Calculated properties

compound, symmetry, theory, result, experiment
TlTaK2Po4, I-42m, HSE06, "calculated smallest direct band-gap energy E_g,dir 1.65 eV", -
La7Sb3As6, Fm-3m, r2SCAN, "calculated smallest direct band-gap energy E_g,dir 0.14 eV", -
TaSrO2N, P-1, HSE06, "calculated smallest direct band-gap energy E_g,dir 4.78 eV; D_calc 7.28 g/cm^3; decomposition energy (negative if stable) 74 meV/atom", "TaSrO2N (perovskite, I4/mcm): optical gap = 2.1 eV (powder, 298 K, diffuse reflectance onset)"
Tl2GeF6, P-3m1, PBE0, "calculated smallest direct band-gap energy E_g,dir 7.00 eV; D_calc 6.43 g/cm^3; decomposition energy (negative if stable) 5 meV/atom", -
MnZnS2, P3m1, HSE06, "calculated smallest direct band-gap energy E_g,dir 3.36 eV", -
Hg2LaF7, Imm2, r2SCAN, "calculated smallest direct band-gap energy E_g,dir 2.68 eV", -
double perovskite MgLa2GeO6, -, HSE06, "calculated smallest direct band-gap energy E_g,dir 6.10 eV", -
PbSO4, Cmcm, PBE, "calculated smallest direct band-gap energy E_g,dir 4.39 eV", -
AcCl2F, P63/mmc, HSE06, "calculated smallest direct band-gap energy E_g,dir 6.23 eV", -
double perovskite MoLa2LiO6, -, r2SCAN, "calculated smallest direct band-gap energy E_g,dir 0.40 eV", -
RbGe3As3, Cmc21, HSE06, "calculated smallest direct band-gap energy E_g,dir 1.58 eV", -
La2Ba2S5, C2/m, PBE, "calculated smallest direct band-gap energy E_g,dir 2.34 eV", -
cubic K2SiF6, -, HSE06, "calculated smallest direct band-gap energy E_g,dir 9.59 eV; D_calc 2.66 g/cm^3; decomposition energy (negative if stable) -76 meV/atom", "optical gap = 9.6 eV (powder, 7.3 K, exciton peak in synchrotron VUV luminescence excitation spectrum), density = 2.719 g/cm³ (hieratite, from unit cell, X-ray)"
Cs2Se2, Pbam, HSE06, "calculated smallest direct band-gap energy E_g,dir 2.35 eV", -
WPb3O6, R3, HSE06, "calculated smallest direct band-gap energy E_g,dir 3.31 eV", -
LiNaGeO3, Cc, HSE06, "calculated smallest direct band-gap energy E_g,dir 5.40 eV", -
NiRb2H2, I4/mmm, HSE06, "calculated smallest direct band-gap energy E_g,dir 1.01 eV", -
SrCoOSe, R3m, HSE06, "calculated smallest direct band-gap energy E_g,dir 3.01 eV", -
BaSrZr2O6, Cmcm, HSE06, "calculated smallest direct band-gap energy E_g,dir 4.97 eV", -
PbYO2Br, I4mm, HSE06, "calculated smallest direct band-gap energy E_g,dir 4.07 eV", -
LaGdI5Br, P1, r2SCAN, "calculated smallest direct band-gap energy E_g,dir 2.77 eV", -
TlAs4O6F, P1, rev-vdW-DF2, "calculated smallest direct band-gap energy E_g,dir 3.22 eV", -
CuBi2AgSe4, Imma, HSE06, "calculated smallest direct band-gap energy E_g,dir 1.47 eV", -
KAuO2, Pmmm, HSE06, "calculated smallest direct band-gap energy E_g,dir 3.40 eV", -